First-principles data

Sn2GeSSe5, Sb incorporated on the Sn sublattice (next to 2 S and 4 Se) in a sheet, 1 out of 6
functional: PBEsol
remark: doubtful
work function: 5.6 eV

PdNiSn2 [Pmn21]
functional: PBEsol
energy of formation: -0.4 eV/atom

Co3NiFe8 [Pm-3m], neutral Fe-on-Co antisite, 24-atom cell, from the pure elements
functional: PET-OMat-S (machine-learned potential)
defect formation energy: 0.5 eV

SnGe2N4 [P21/m], (010) surface plane, d_slab = 8.0 Å
functional: LDA
ionization energy: 6.0 eV

Cd4MgS4Te [I-4m2]
functional: PET-OMat-S+D3(BJ) (machine-learned potential)
shear modulus (Hill average): 14.26 GPa
Young's modulus (Hill average): 39.33 GPa
elastic constant C11: 81.92 GPa
elastic constant C12: 35.61 GPa
elastic constant C13: 48.64 GPa
elastic constant C33: 59.38 GPa

AlGaScN3 [Imm2], (010) surface plane, d_slab = 8.8 Å
functional: HSEsol
ionization energy: 5.2 eV

IrSbS [Pmn21], (100) surface plane, d_slab = 9.6 Å
functional: PET-MAD-S 1.6 (machine-learned potential)
surface energy: 1.6 J/m2

Al3Ir [P63/mmc], (11-20) surface plane, d_slab = 6.4 Å
functional: LDA
work function: 4.5 eV

BiSnSbTe4, ultrathin sheet
functional: PBEsol
electron affinity: 4.4 eV

r-BN [R3m], sheet, 3 layers
functional: rev-vdW-DF2
remark: doubtful
ionization energy: 6.0 eV

Ga2In3P4As [Cm], Te incorporated on the P sublattice (site 2 of 4), 1 out of 12
functional: PBE
remark: doubtful
substitution energy: 0.3 eV

NiPt2Co [Pmmm]
functional: PBE
Poisson's ratio (Hill average): 0.297
longitudinal speed of sound in a polycrystal: 4.767 km/s
transverse speed of sound in a polycrystal: 2.559 km/s
elastic Debye temperature: 357.9 K

ZnCdS2 [R3m]
functional: Stillinger-Weber (force field)
volume: 22 Å³/atom

Ga2TeSe, ultrathin sheet, at an in-plane biaxial strain of +0.5%
functional: PBE
lattice constant a: 4.000 Å
height between the outermost atoms: 4.904 Å

NiPt2IrSi4 [Pm]
functional: PBE
volume: 14 Å³/atom

C15 Co2Ti, Pd incorporated on the Co sublattice, 1 out of 16
functional: PBEsol
substitution energy: 0.5 eV

Si2GeN4 [P21/m]
functional: PET-OMat-S+D3(BJ) (machine-learned potential)
volume: 11 Å³/atom

ZnCdLaDy [F-43m]
functional: LDA
net moment: 1.2 μB/atom

niobium disilicide, (0001)-oriented slab, ~9 Å thick
functional: r2SCAN
density of states within about 0.2 eV of the Fermi level: 0.710 states/eV per atom

Mo2W2S5Se3 [P3m1], neutral Mo-on-W antisite defect (next to 3 S and 3 Se), periodic cell with 48 atoms
functional: r²SCAN+rVV10
mean outward shift of the defect site's first shell of neighbours: 0.001 Å
largest shift of a host atom: 0.008 Å

Mo7TiN8 [P3m1], neutral Mo vacancy (site 1 of 3), 32-atom simulation cell, with respect to the elemental phases
functional: r2SCAN
defect formation energy: 1.2 eV

bcc columbium, Ta on a lattice site, 1 out of 32
functional: LDA
substitution energy: 0.0 eV

Ga7AlSb3As5 [Pm]
functional: PET-MAD-S 1.6 (machine-learned potential)
bulk modulus: 59 GPa

hafnium(IV) selenide [P-3m1], neutral interstitial H atom, -1.5% biaxial strain in the (0001) plane, 27-atom supercell
functional: PBE+D3(BJ)
largest shift of a host atom: 0.170 Å

CrCoCu [Imm2]
functional: PBE
computed band gap: 0.0 eV

Sn4Ge10SiC [Pm]
functional: PBEsol
remark: doubtful: the cell and its end members may not have kept one structure
energy of mixing from Sn2Ge5Si and Sn2Ge5C in the Pm structure: -59.21 meV/atom

Sb2SSeTe [R3m], P substituting for S, under -1.5% of biaxial strain in the (0001) plane, 1 in 7
functional: PBE+D3(BJ)
substitution energy: 1.2 eV

AlInN2 [P3m1]
functional: PBEsol
lattice constant a: 3.318 Å
lattice constant c: 16.27 Å

IrRu2 [C2/m], (001) surface plane, d_slab = 6.2 Å
functional: PBE
mean distance to the nearest neighbour: 2.621 Å
distance between the film's outermost nuclei: 4.359 Å
shortest distance between two atoms: 2.612 Å

pyrite-type palladium diselenide
functional: MACE-MPA-0 (machine-learned potential)
volume: 20 Å³/atom
expt.: PdSe2 (Pbca): volume = 21.20 Å³/atom (diffraction)

dicesium oxide [R-3m]
functional: AM05
computed smallest direct gap: 1.331 eV
expt.: smallest direct gap = 2.2 eV (powder, 4.2 K, optical absorption)

NbS [P-6m2], (11-20) surface, 9.8 Å film
functional: PBEsol
surface energy: 1.5 J/m2